WC predicts that Zr$_{2}$WVO$_{8}$ in Cmmm, no. 65 has an average DOS within approximately ±0.4 eV of the Fermi level of 0.463 states/eV per atom, a spin polarization ratio near the Fermi energy of 69.43 % and a highest spin magnetic moment among all atomic sites of 2.122 μ_B.
DFT-PBEsol gives ordered Zr$_{0.5}$Ti$_{0.5}$O$_{2}$ in Cmmm, no. 65 (biaxially strained by -2% in the (001) plane) a harmonic mean of the directional hole effective masses of 1.831 m0.
DFT-PBE predicts that Sc$_{2}$Os$_{3}$Co$_{2}$C$_{4}$ in Pbam, no. 55 has a formation energy of 0.21 eV atom⁻¹.
SevenNet-l3i5 (machine-learned potential) gives ZrTiSiGe in Pm, no. 6 (-1.6% [010] uniaxial strain) an atomic volume of 17.1 A^3/atom.
SevenNet-0 (machine-learned potential) predicts that lithium gallium diselenide in R3m, no. 160 has a bulk modulus of 30 GPa.
DFT (LDA) predicts that lithium metaborate in P3m1, no. 156 has a formation energy of -2.40 eV atom⁻¹. As measured, LiBO2 (P21/c) has a formation enthalpy of -246 kcal/mol (polycrystal, 298 K, solution calorimetry).
DFT-PBEsol gives ordered In$_{0.25}$Al$_{0.75}$ in P6$_{3}$/mmc, no. 194 (remark: doubtful) an average DOS within approximately ±0.2 eV of the Fermi level of 0.383 states/eV per atom.
DFT-PBE predicts that Ti5Te4 in I4/m (at 8 GPa) has an atomic volume of 19.7 A^3/atom. Experiment gives Ti5Te4 (I4/m) at ambient pressure a volume of 21.65 Å³/atom (diffraction).
DFT-PBEsol gives Cd4S3Se in R-3m (at 1.5 GPa) an atomic volume of 20.3 A^3/atom.
DFT (LDA) gives TlInAsBr in Fmmm, no. 69 a formation energy of -0.36 eV atom⁻¹.
DFT-r2SCAN predicts that cubic rubidium calcium trifluoride (remark: without LO-TO splitting) has a highest optical phonon frequency at Γ of 432 1/cm.
WC gives cubic ReO3 in Pm-3m (+1% biaxial strain in the (110) plane) an atomic volume of 13.5 A^3/atom. In the lab, unstrained ReO3 (Pm-3m) shows a volume of 13.02 Å³/atom (diffraction).